[PET-MAD-S 1.6 (machine-learned potential)] orthorhombic francium gold bromide Fr4AuBr3 [Cmmm]: G_VRH = 2.62 GPa, VRH Young's modulus = 7.33 GPa, ν (Hill average) = 0.397, speed of sound (longitudinal, polycrystalline) = 1.655 km s⁻¹, isotropic aggregate V_S = 0.685 km s⁻¹, Θ_D (elastic) = 62.93 K
[GGA-PBEsol] Ba2Lu2O5 [Ima2]: G_VRH = 46.66 GPa, VRH Young's modulus = 120.7 GPa, ν (Hill average) = 0.294, speed of sound (longitudinal, polycrystalline) = 4.624 km s⁻¹, isotropic aggregate V_S = 2.500 km s⁻¹, Θ_D (elastic) = 320.5 K
[PET-OMAD-S (machine-learned potential)] monoclinic barium magnesium oxide BaMg4O5 [C2/m]: G_VRH = 71.11 GPa, VRH Young's modulus = 171.7 GPa, ν (Hill average) = 0.207, speed of sound (longitudinal, polycrystalline) = 6.709 km s⁻¹, isotropic aggregate V_S = 4.078 km s⁻¹, Θ_D (elastic) = 582.4 K
[PET-OMAD-S (machine-learned potential)] monoclinic KNaLi2Be4SbP3 [Cm]: G_VRH = 26.08 GPa, VRH Young's modulus = 66.00 GPa, highest Γ-point phonon frequency of the simulation cell = 656.1 1/cm, ν (Hill average) = 0.265, speed of sound (longitudinal, polycrystalline) = 5.601 km s⁻¹, isotropic aggregate V_S = 3.167 km s⁻¹
[GGA-PBEsol] Sc2InGaN4 [P2/m]: G_VRH = 104.0 GPa, VRH Young's modulus = 266.8 GPa, ν (Hill average) = 0.283, speed of sound (longitudinal, polycrystalline) = 7.470 km s⁻¹, isotropic aggregate V_S = 4.108 km s⁻¹
[PET-OMat-S (machine-learned potential)] ZnZr3Ti2 [P4/mmm]: G_VRH = 25.34 GPa, VRH Young's modulus = 69.51 GPa, stiffness matrix element C11 = 127.1 GPa, stiffness matrix element C12 = 57.10 GPa, stiffness matrix element C13 = 86.05 GPa, stiffness matrix element C33 = 98.75 GPa
[SevenNet-0 (machine-learned potential)] CrNi5 [F-43m] (remark: not the ground state): G_VRH = 59.33 GPa, VRH Young's modulus = 159.2 GPa, stiffness matrix element C11 = 228.7 GPa, stiffness matrix element C12 = 136.6 GPa, stiffness matrix element C44 = 70.30 GPa, ν (Hill average) = 0.341
[GGA-PBEsol] titanium dioxide(B): G_VRH = 64.11 GPa, VRH Young's modulus = 173.3 GPa, total energy with respect to the anatase phase = 1.37 meV per atom, ν (Hill average) = 0.351, speed of sound (longitudinal, polycrystalline) = 8.658 km s⁻¹ [experiment: TiO2 (P42/mnm): shear modulus = 111.6 GPa (Hill average of measured elastic constants); TiO2 (phase not stated): Young's modulus = 288 GPa (polycrystal, 298 K); TiO2 (rutile, P42/mnm): Poisson's ratio = 0.28, longitudinal speed of sound = 9.262 km/s (single crystal, 298 K, Hill average from single-crystal constants, ultrasonic pulse)]
[optB88-vdW] orthorhombic Li6TePo2 [Immm]: G_VRH = 17.58 GPa, VRH Young's modulus = 42.58 GPa, highest Γ-point phonon frequency of the simulation cell = 350.2 1/cm, ν (Hill average) = 0.211, speed of sound (longitudinal, polycrystalline) = 3.302 km s⁻¹, isotropic aggregate V_S = 1.998 km s⁻¹
[SevenNet-0 (machine-learned potential)] Sn2Ge9Pb [P3m1]: G_VRH = 11.04 GPa, VRH Young's modulus = 30.40 GPa, stiffness matrix element C11 = 55.07 GPa, stiffness matrix element C12 = 33.76 GPa, stiffness matrix element C13 = 33.57 GPa, stiffness matrix element C33 = 59.89 GPa
[MACE-MPA-0 (machine-learned potential)] Be2Hg2ZnS5 [I-4m2]: G_VRH = 28.93 GPa, VRH Young's modulus = 75.81 GPa, stiffness matrix element C11 = 112.2 GPa, stiffness matrix element C12 = 26.73 GPa, stiffness matrix element C13 = 55.26 GPa, stiffness matrix element C33 = 102.2 GPa
[GGA-PBEsol] orthorhombic beryllium cadmium selenide BeCdSe2 [Pmn21]: G_VRH = 27.61 GPa, VRH Young's modulus = 71.98 GPa, highest Γ-point phonon frequency of the simulation cell = 517.6 1/cm, ν (Hill average) = 0.304, speed of sound (longitudinal, polycrystalline) = 4.284 km s⁻¹, isotropic aggregate V_S = 2.275 km s⁻¹
[SevenNet-l3i5 (machine-learned potential)] orthorhombic hafnium tantalum niobium carbide HfTaNb2C4 [Cmmm]: G_VRH = 164.0 GPa, VRH Young's modulus = 414.7 GPa, ν (Hill average) = 0.264, speed of sound (longitudinal, polycrystalline) = 6.952 km s⁻¹, isotropic aggregate V_S = 3.936 km s⁻¹, Θ_D (elastic) = 575.2 K
[PET-MAD-S 1.6+D3(BJ) (machine-learned potential)] monoclinic InGaAt6 [C2]: G_VRH = 9.75 GPa, VRH Young's modulus = 25.01 GPa, highest Γ-point phonon frequency of the simulation cell = 161.8 1/cm, ν (Hill average) = 0.282
[PET-OMat-S (machine-learned potential)] tetragonal Mo-Mn-Pt compound MoMn2Pt [P4/mmm]: G_VRH = 94.01 GPa, VRH Young's modulus = 219.3 GPa, stiffness matrix element C11 = 192.3 GPa, stiffness matrix element C12 = 5.05 GPa, stiffness matrix element C13 = 112.7 GPa, stiffness matrix element C33 = 254.9 GPa
[PET-OMat-S+D3(BJ) (machine-learned potential)] orthorhombic sodium silver chloride Na2AgCl3 [Immm]: G_VRH = 13.77 GPa, VRH Young's modulus = 36.38 GPa, ν (Hill average) = 0.321, speed of sound (longitudinal, polycrystalline) = 3.941 km s⁻¹, isotropic aggregate V_S = 2.022 km s⁻¹, Θ_D (elastic) = 242.9 K
[GFN1-xTB (tight binding)] tetragonal In3BP4 [P-4m2]: G_VRH = 25.96 GPa, VRH Young's modulus = 70.40 GPa, stiffness matrix element C11 = 112.5 GPa, stiffness matrix element C12 = 53.66 GPa, stiffness matrix element C13 = 69.73 GPa, stiffness matrix element C33 = 129.7 GPa
[SevenNet-l3i5 (machine-learned potential)] orthorhombic HfPb2GeO8 [Cmm2]: G_VRH = 65.75 GPa, VRH Young's modulus = 172.1 GPa, ν (Hill average) = 0.309, speed of sound (longitudinal, polycrystalline) = 5.283 km s⁻¹, isotropic aggregate V_S = 2.778 km s⁻¹, Θ_D (elastic) = 394.5 K
[GGA-PBEsol] trigonal Na6OTe2 [P-3m1]: G_VRH = 16.21 GPa, VRH Young's modulus = 40.35 GPa, stiffness matrix element C11 = 48.85 GPa, stiffness matrix element C12 = 15.50 GPa, stiffness matrix element C13 = 16.69 GPa
[PET-OMAD-S+D3(BJ) (machine-learned potential)] monoclinic Au2Al2SSe3 [C2]: G_VRH = 19.93 GPa, VRH Young's modulus = 53.15 GPa, ν (Hill average) = 0.334, speed of sound (longitudinal, polycrystalline) = 3.368 km s⁻¹, isotropic aggregate V_S = 1.682 km s⁻¹, Θ_D (elastic) = 203.2 K
[GGA-PBEsol] orthorhombic potassium indium gallium hydride K2InGaH4 [Amm2]: G_VRH = 10.93 GPa, VRH Young's modulus = 27.36 GPa, highest Γ-point phonon frequency of the simulation cell = 1580 1/cm, alloy formation enthalpy from the Cmcm parent compounds KGaH2 and KInH2 = 4.388 meV per atom, ν (Hill average) = 0.251, speed of sound (longitudinal, polycrystalline) = 3.386 km s⁻¹
[MACE-MPA-0 (machine-learned potential)] cubic Sc-Ga-Al compound Sc2GaAl [Fm-3m]: G_VRH = 37.32 GPa, VRH Young's modulus = 96.73 GPa, stiffness matrix element C11 = 101.1 GPa, stiffness matrix element C12 = 67.87 GPa, stiffness matrix element C44 = 63.61 GPa, ν (Hill average) = 0.296
[GGA-PBEsol] orthorhombic Sn4Se2STe [Cmmm]: G_VRH = 29.54 GPa, VRH Young's modulus = 74.95 GPa, ν (Hill average) = 0.269, speed of sound (longitudinal, polycrystalline) = 3.892 km s⁻¹, isotropic aggregate V_S = 2.188 km s⁻¹, Θ_D (elastic) = 242.6 K
[PET-OMAD-S+D3(BJ) (machine-learned potential)] trigonal cesium potassium rubidium telluride CsKRb2Te2 [P-3m1]: G_VRH = 9.30 GPa, VRH Young's modulus = 23.74 GPa, stiffness matrix element C11 = 37.27 GPa, stiffness matrix element C12 = 20.67 GPa, stiffness matrix element C13 = 4.75 GPa, stiffness matrix element C33 = 30.04 GPa